Computed values

crystal & space group & case & functional & remark & result & experimental value \\
\hline
szomolnokite (FeSO₄·H₂O) & - & - & PBE+D3 & D3 may have made this false & elastic constant C33 69.0 GPa; elastic constant C44 24.7 GPa; elastic constant C66 27.6 GPa & - \\
monoclinic BaSm₂Ti₄O₁₂ & Pm & - & DFT-PBEsol & of the electrons alone, at long wavelengths & refractive index 2.47; birefringence 0.0710 & - \\
C15 ZrFe₂ & Fd-3m & - & rev-vdW-DF2 & - & volume 14.1 Å³ per atom & volume = 14.83 Å³/atom (diffraction) \\
monoclinic SbTeI & C2/m & on the r2SCAN+rVV10 structure & an optimally tuned hybrid with spin-orbit coupling & - & theoretical band gap 1.07 eV & SbTeI (phase not stated): optical gap = 1.25 eV (along c, light polarised E parallel to c) \\
cubic Bi₁₂SiO₂₀ & I23 & - & r2SCAN0 & - & theoretical band gap 4.70 eV & band gap = 3.25 eV (sillenite, single crystal) \\
marcasite-type CrSb₂ & - & - & DFT-PBEsol & - & volume 21.9 Å³ per atom & volume = 22.59 Å³/atom (diffraction) \\
MnNi & P4/mmm & - & HSE06+D3 & D3 may have made this false & spin moment of Mn 3.96 μB; spin moment of Ni 1.12 μB & MnNi (CuAu type, P4/mmm): ordered moment = 3.8 μB (for Mn, 0 K) \\
orthorhombic KClO₄ & - & - & PBE0 & - & static dielectric constant 6.9 & static permittivity = 5.9 (298 K, at 2 MHz) \\
trigonal Mn₂ZnAs₂ & P-3m1 & on the r2SCAN structure & r2SCAN0 & - & theoretical least direct gap 2.05 eV & - \\
tetragonal Hf₂Au & I4/mmm & - & PET-OMATPES (a learned potential that was trained on r2SCAN), at its own relaxed structure and not DFT's & - & formation energy -0.47 eV per atom & - \\
rhombohedral Sc₃CrO₆ & R-3 & - & DFT (LDA) & - & lattice constant a 8.648 Å; lattice constant c 10.030 Å & a = 8.82, c = 10.22 Å \\
C54 TiSi2 & Fddd & - & PBE+D3 & - & volume 13.6 Å³ per atom & volume = 14.14 Å³/atom (diffraction) \\
triclinic WOF₄ & P-1 & - & PBE+D3 & D3 may have made this false & lattice constant a 5.214 Å; lattice constant b 8.778 Å; lattice constant c 8.803 Å; cell angle α 112.17 degrees; cell angle β 92.87 degrees; cell angle γ 93.17 degrees & - \\
ferroelectric LiNbO₃ & R3c & on the r2SCAN structure & r2SCAN with independent particles and G0W0's gap, at 589 nm & - & refractive index 2.19; birefringence 0.101 & refractive index = 2.286 (trigonal, at 633 nm), size of the birefringence = 0.09 (single crystal, at 589 nm) \\
cubic YAl₂ & Fd-3m & - & DFT (LDA) & - & lattice constant a 7.736 Å & a = 7.86 Å (MgCu2 type (C15)) \\
matlockite-type BaClF & - & - & DFT-r2SCAN & - & formation energy -3.64 eV per atom & - \\